DFT results

We ran r²SCAN on the (112) surface plane of intermetallic Ti2FeCo5 [P4/mmm] and found that its work function is 4.43 eV.
We ran r²SCAN on Ba8Ru4TaW3O24 [Pm-3m] and found that its energy of formation is -2.56 eV/atom.
We ran r2SCAN+U on Ba3CdFe4(SO4)8 [P1] and found that its density is 3.88 g/cm³ and its energy above competing phases is 36 meV/atom.
When the (100) surface plane of CaTbFeCoSi4 [P21/m] is calculated with r²SCAN, the surface energy is 1.19 J/m2.
We ran PBEsol on the (01-12) surface plane of Zr15WO9N16 [R3] and found that its surface energy is 1.91 J/m2.
When the calcium vanadium oxide CaV4O9 [P4/n] is calculated with r2SCAN+U, the calculated band gap is 2.33 eV.
We ran r²SCAN on intermetallic CaGa4 [C2/m] and found that its volume is 19.8 Å³/atom.
When Ag8MnGa7O8S8 [P1] is calculated with r²SCAN (remark: the magnetic order is undecided), the net moment is 0.12 μB/atom.
When LiBe2BO4 [I-42m] is calculated with r²SCAN, the shear modulus is 138 GPa and the Young's modulus is 339 GPa.
We ran r²SCAN on Hf4Ti4C5As2 [Pmma] and found that its net moment is 0.00 μB/atom.
When skippenite (Bi2TeSe2) is calculated with r2SCAN+rVV10, the density is 7.53 g/cm³, the energy above competing phases is 40 meV/atom and the cohesive energy is 2.93 eV/atom. In experiments on Bi2TeSe2 (R-3m), the density is 7.94 g/cm³ (skippenite, calculated from X-ray cell).
When olivine-type Cd2GeO4 [Pnma] is calculated with HSE06, the calculated band gap is 2.80 eV. Experimentally, it has a band gap of 3.15 eV (powder, photoelectrolysis spectra).
We ran HSE06 on MgCd3Sb8Si2Br16 [P-3m1] and found that its calculated least direct gap is 0.87 eV.
We ran r²SCAN on the (111) surface of TaIrSn [F-43m] (remark: may be polar) and found that its surface energy is 2.10 J/m2.
When the neutral oxygen vacancy (VO) in barium tantalum oxide Ba7Ta8O24 [I4/mmm] (at the O-rich extreme) is calculated with r²SCAN, the defect formation energy is 6.95 eV.
When the lanthanum copper gallium oxide La7Cu8GaO16 [P-1] is calculated with r2SCANh, the calculated band gap is 2.97 eV.
We ran r2SCAN+rVV10 on ScZr5ZnSb [C2] and found that its energy of formation is -0.34 eV/atom.
We ran HSE06 on the palladium molybdenum oxide PdMo2O8 [Pnnm] and found that its net moment is 0.00 μB/atom.
When the (001) surface of SrCaCuScO3S [P4/nmm] is calculated with r²SCAN, the surface energy is 0.88 J/m2.
When Mg8Be8PbSn15P32 [I-4] is calculated with r2SCANh, the volume is 22.2 Å³/atom.
When LiGaSiO4 [Imma] is calculated with r²SCAN, the bulk modulus is 170 GPa.
We ran r²SCAN on the (110) surface of Mg2PtGa [F-43m] and found that its work function is 3.70 eV.
We ran PBEsol on the potassium titanium nitride KTi3N4 [R-3m] and found that its energy of formation is -1.45 eV/atom.
We ran an estimate of Ce³⁺'s light (PBEsol ΔSCF and a learned potential's force constants, scaled to measurement) on Sr2SiO4 [Pnma] and found that its estimated energy of Ce³⁺'s 5d-4f emission is 2.33 eV.